{"compound": "CsZnP", "space_group": "P63/mmc", "method": "HSE", "length of lattice vector a [Å]": 4.130, "b-axis lattice constant [Å]": 7.155, "c-axis lattice parameter [Å]": 11.67, "D_calc [g cm⁻³]": 4.417, "average distance from each atom to its closest neighbor [Å]": 2.845, "average distance from P to its 3 nearest neighbors [Å]": 2.385}
{"compound": "Al2 In1 N1 P2", "space_group": "P3m1, no. 156", "system": "at 4 GPa", "method": "r²SCAN", "length of lattice vector a [Å]": 3.710, "c-axis lattice parameter [Å]": 9.033, "D_calc [g cm⁻³]": 3.775, "average distance from each atom to its closest neighbor [Å]": 2.143, "shortest P–X distance (X in the first shell) [Å]": 2.299, "d_max from P to its first coordination shell [Å]": 2.506}
{"compound": "low-pressure Mg3BN3", "system": "[1-100] axis strained uniaxially by +3%", "experiment": "Mg3BN3 (hexagonal, Mg3BN3(I), low-pressure phase, P63/mmc): density = 2.4 g/cm³ (calculated from lattice parameters); unstrained Mg3BN3 (P63/mmc): a = 3.545, c = 16.035 Å (diffraction)", "method": "r²SCAN", "length of lattice vector a [Å]": 3.603, "c-axis lattice parameter [Å]": 15.94, "D_calc [g cm⁻³]": 2.383, "average distance from each atom to its closest neighbor [Å]": 1.739, "shortest N–X distance (X in the first shell) [Å]": 1.340, "d_max from N to its first coordination shell [Å]": 2.064}
{"compound": "Cr2 Fe1 S4", "space_group": "C2/m, no. 12", "experiment": "a = 12.84, b = 3.44, c = 5.94 Å (X-ray diffraction, on the paper's own axes), density = 4.19 g/cm³ (Cr3S4 type)", "method": "r²SCAN", "length of lattice vector a [Å]": 11.66, "b-axis lattice constant [Å]": 3.168, "c-axis lattice parameter [Å]": 5.696, "D_calc [g cm⁻³]": 5.041, "average distance from each atom to its closest neighbor [Å]": 2.239, "conventional unit cell angle β [degrees]": 115.6}
{"compound": "Al3 As3 Ga1 P1", "space_group": "Amm2, no. 38", "system": "under biaxial strain of +3% in the (001) plane", "method": "r²SCAN", "length of lattice vector a [Å]": 4.096, "b-axis lattice constant [Å]": 8.190, "c-axis lattice parameter [Å]": 10.92, "D_calc [g cm⁻³]": 3.686, "average distance from each atom to its closest neighbor [Å]": 2.441, "shortest As–X distance (X in the first shell) [Å]": 2.462}
{"compound": "Mg3 O5 Zn2", "space_group": "R-3m, no. 166", "method": "r²SCAN", "length of lattice vector a [Å]": 2.994, "c-axis lattice parameter [Å]": 36.53, "D_calc [g cm⁻³]": 4.984, "average distance from each atom to its closest neighbor [Å]": 2.104}
{"compound": "Cu1 Ga1 Se1 Te1", "space_group": "I212121, no. 24", "system": "under biaxial strain of +0.8% in the (100) plane", "method": "r²SCAN", "length of lattice vector a [Å]": 5.767, "b-axis lattice constant [Å]": 5.891, "c-axis lattice parameter [Å]": 11.63, "D_calc [g cm⁻³]": 5.711, "average distance from each atom to its closest neighbor [Å]": 2.481, "shortest Ga–X distance (X in the first shell) [Å]": 2.476}
{"compound": "As1 Ga6 P3 Sb2", "space_group": "P3m1, no. 156", "method": "r²SCAN", "length of lattice vector a [Å]": 4.043, "c-axis lattice parameter [Å]": 19.85, "D_calc [g cm⁻³]": 4.904, "average distance from each atom to its closest neighbor [Å]": 2.422}
{"compound": "Mn2 Ni1 Pt9", "space_group": "P-3m1, no. 164", "method": "GGA-PBEsol", "length of lattice vector a [Å]": 5.453, "c-axis lattice parameter [Å]": 6.686, "D_calc [g cm⁻³]": 18.56, "average distance from each atom to its closest neighbor [Å]": 2.717}
{"compound": "I1 K1 O6 Pt1", "space_group": "P312, no. 149", "system": "under biaxial strain of +1.5% in the (11-20) plane", "method": "r²SCAN", "length of lattice vector a [Å]": 5.230, "c-axis lattice parameter [Å]": 6.109, "D_calc [g cm⁻³]": 5.310, "average distance from each atom to its closest neighbor [Å]": 2.019, "shortest I–X distance (X in the first shell) [Å]": 1.913, "d_max from I to its first coordination shell [Å]": 1.916}
{"compound": "MgZn3O4", "space_group": "P-4m2", "system": "+3% biaxial strain in the (001) plane", "method": "r²SCAN", "length of lattice vector a [Å]": 3.329, "c-axis lattice parameter [Å]": 8.615, "D_calc [g cm⁻³]": 4.947, "average distance from each atom to its closest neighbor [Å]": 1.980, "shortest O–X distance (X in the first shell) [Å]": 1.970, "d_max from O to its first coordination shell [Å]": 1.987}
{"compound": "TaInS2", "space_group": "P-6m2", "system": "+2.4% uniaxial strain along [0001]", "method": "r²SCAN", "length of lattice vector a [Å]": 3.313, "c-axis lattice parameter [Å]": 9.011, "D_calc [g cm⁻³]": 6.979, "average distance from each atom to its closest neighbor [Å]": 2.588, "shortest In–X distance (X in the first shell) [Å]": 2.943, "d_max from In to its first coordination shell [Å]": 2.943}
{"compound": "B2 N1 P1", "space_group": "Pmn21, no. 31", "system": "at 6 GPa", "method": "r²SCAN", "length of lattice vector a [Å]": 2.854, "b-axis lattice constant [Å]": 5.029, "c-axis lattice parameter [Å]": 4.702, "D_calc [g cm⁻³]": 3.278, "average distance from each atom to its closest neighbor [Å]": 1.669, "shortest N–X distance (X in the first shell) [Å]": 1.572}
{"compound": "In2PbGeTe2", "space_group": "Cm", "system": "+3% biaxial strain in the (001) plane", "method": "rVV10", "length of lattice vector a [Å]": 8.026, "b-axis lattice constant [Å]": 4.632, "c-axis lattice parameter [Å]": 12.46, "D_calc [g cm⁻³]": 5.613, "average distance from each atom to its closest neighbor [Å]": 2.842, "shortest Ge–X distance (X in the first shell) [Å]": 2.689}
{"compound": "K4Ta3NbO12", "space_group": "Im-3m", "method": "r²SCAN", "length of lattice vector a [Å]": 7.983, "D_calc [g cm⁻³]": 6.423, "average distance from each atom to its closest neighbor [Å]": 2.160}
{"compound": "Cs1 F6 Hg1 Y1", "space_group": "P312, no. 149", "system": "[0001] axis strained uniaxially by -1%", "method": "r²SCAN", "length of lattice vector a [Å]": 6.155, "c-axis lattice parameter [Å]": 6.119, "D_calc [g cm⁻³]": 4.437, "average distance from each atom to its closest neighbor [Å]": 2.291, "shortest Hg–X distance (X in the first shell) [Å]": 2.317, "d_max from Hg to its first coordination shell [Å]": 2.317}
{"compound": "Sc4S", "space_group": "R-3m", "method": "r²SCAN", "length of lattice vector a [Å]": 3.434, "c-axis lattice parameter [Å]": 33.52, "D_calc [g cm⁻³]": 3.083, "average distance from each atom to its closest neighbor [Å]": 2.855}
{"compound": "Hf1 S6 Ti1 Zr1", "space_group": "Cm, no. 8", "system": "[010] axis strained uniaxially by -2.4%", "method": "r²SCAN+D3(BJ)", "length of lattice vector a [Å]": 13.27, "b-axis lattice constant [Å]": 3.491, "c-axis lattice parameter [Å]": 8.494, "D_calc [g cm⁻³]": 4.458, "average distance from each atom to its closest neighbor [Å]": 2.476, "shortest Zr–X distance (X in the first shell) [Å]": 2.530}
{"compound": "Cu1 Ga1 Sr2", "space_group": "R3m, no. 160", "method": "r²SCAN", "length of lattice vector a [Å]": 4.376, "c-axis lattice parameter [Å]": 24.27, "D_calc [g cm⁻³]": 3.819, "average distance from each atom to its closest neighbor [Å]": 2.886}
{"compound": "berndtite (SnS2)", "space_group": "P-3m1, no. 164", "experiment": "a = 3.639, c = 5.868 Å (berndtite C6), density = 4.6 g/cm³ (specific gravity relative to water)", "method": "r²SCAN+D3(BJ)", "length of lattice vector a [Å]": 3.658, "c-axis lattice parameter [Å]": 5.944, "D_calc [g cm⁻³]": 4.407, "average distance from each atom to its closest neighbor [Å]": 2.569, "shortest S–X distance (X in the first shell) [Å]": 2.569, "d_max from S to its first coordination shell [Å]": 2.569}
{"compound": "Sc2RuIn", "space_group": "P4/mmm", "experiment": "a = 3.303, c = 7.052 Å (293 K, diffraction)", "method": "r²SCAN", "length of lattice vector a [Å]": 3.297, "c-axis lattice parameter [Å]": 7.117, "D_calc [g cm⁻³]": 6.562, "average distance from each atom to its closest neighbor [Å]": 2.858, "shortest Ru–X distance (X in the first shell) [Å]": 2.775, "d_max from Ru to its first coordination shell [Å]": 2.775}
{"compound": "Cl6 In1 Mg1 Tl1", "space_group": "P312, no. 149", "method": "r²SCAN", "length of lattice vector a [Å]": 6.544, "c-axis lattice parameter [Å]": 7.114, "D_calc [g cm⁻³]": 3.501, "average distance from each atom to its closest neighbor [Å]": 2.594}
{"compound": "In1 S4 Sb1", "space_group": "P2/m, no. 10", "system": "[010] axis strained uniaxially by -0.5%", "method": "HSE06+D3", "length of lattice vector a [Å]": 6.041, "b-axis lattice constant [Å]": 3.629, "c-axis lattice parameter [Å]": 6.373, "D_calc [g cm⁻³]": 4.335, "average distance from each atom to its closest neighbor [Å]": 2.515, "shortest In–X distance (X in the first shell) [Å]": 2.592}
{"compound": "cubic Na2S", "experiment": "a = 6.526 Å (antifluorite), density = 1.856 g/cm³ (cubic, 287 K)", "method": "GGA-PBEsol", "length of lattice vector a [Å]": 6.492, "D_calc [g cm⁻³]": 1.894, "average distance from each atom to its closest neighbor [Å]": 2.811, "average distance from S to its 8 nearest neighbors [Å]": 2.811}
{"compound": "InSb-I", "experiment": "a = 6.48 Å (cubic), density = 5.789 g/cm³ (cubic, single crystal, 298 K)", "method": "r²SCAN", "length of lattice vector a [Å]": 6.556, "D_calc [g cm⁻³]": 5.575, "average distance from each atom to its closest neighbor [Å]": 2.839, "average distance from Sb to its 4 nearest neighbors [Å]": 2.839}
{"compound": "RbKPtC2", "space_group": "P3m1", "method": "r²SCAN", "length of lattice vector a [Å]": 5.276, "c-axis lattice parameter [Å]": 5.205, "D_calc [g cm⁻³]": 4.549, "average distance from each atom to its closest neighbor [Å]": 2.136, "average distance from K to its 12 nearest neighbors [Å]": 3.459}
{"compound": "Ir3 Ti1", "space_group": "R-3m, no. 166", "method": "r²SCAN", "length of lattice vector a [Å]": 5.455, "c-axis lattice parameter [Å]": 6.682, "D_calc [g cm⁻³]": 18.07, "average distance from each atom to its closest neighbor [Å]": 2.727, "average distance from Ti to its 12 nearest neighbors [Å]": 2.728}
{"compound": "Br6 Ca2 Pb1", "space_group": "C2/m, no. 12", "method": "r²SCAN+D3(BJ)", "length of lattice vector a [Å]": 17.61, "b-axis lattice constant [Å]": 4.289, "c-axis lattice parameter [Å]": 8.039, "D_calc [g cm⁻³]": 4.221, "average distance from each atom to its closest neighbor [Å]": 2.914, "conventional unit cell angle β [degrees]": 96.34}
{"compound": "Cu2InAlS4", "space_group": "I-42m", "method": "HSE", "length of lattice vector a [Å]": 5.426, "c-axis lattice parameter [Å]": 10.87, "D_calc [g cm⁻³]": 4.123, "average distance from each atom to its closest neighbor [Å]": 2.311, "shortest S–X distance (X in the first shell) [Å]": 2.269, "d_max from S to its first coordination shell [Å]": 2.479}
{"compound": "Cd2 S3 Se1 Zn2", "space_group": "Pmm2, no. 25", "method": "r²SCAN", "length of lattice vector a [Å]": 3.993, "b-axis lattice constant [Å]": 4.018, "c-axis lattice parameter [Å]": 11.52, "D_calc [g cm⁻³]": 4.766, "average distance from each atom to its closest neighbor [Å]": 2.417}
{"compound": "RuAl2", "space_group": "I4/mmm", "experiment": "RuAl2 (Fddd): density = 6.206 g/cm³ (X-ray)", "method": "r²SCAN", "length of lattice vector a [Å]": 3.123, "c-axis lattice parameter [Å]": 8.441, "D_calc [g cm⁻³]": 6.255, "average distance from each atom to its closest neighbor [Å]": 2.584, "shortest Ru–X distance (X in the first shell) [Å]": 2.584, "d_max from Ru to its first coordination shell [Å]": 3.123}
{"compound": "alpha-MgSO4", "experiment": "a = 5.169, b = 7.868, c = 6.467 Å (4.2 K, neutron powder diffraction, on the paper's own axes), density = 2.96 g/cm³ (orthorhombic)", "method": "r²SCAN", "length of lattice vector a [Å]": 5.171, "b-axis lattice constant [Å]": 7.875, "c-axis lattice parameter [Å]": 6.426, "D_calc [g cm⁻³]": 3.055, "average distance from each atom to its closest neighbor [Å]": 1.558, "shortest S–X distance (X in the first shell) [Å]": 1.451}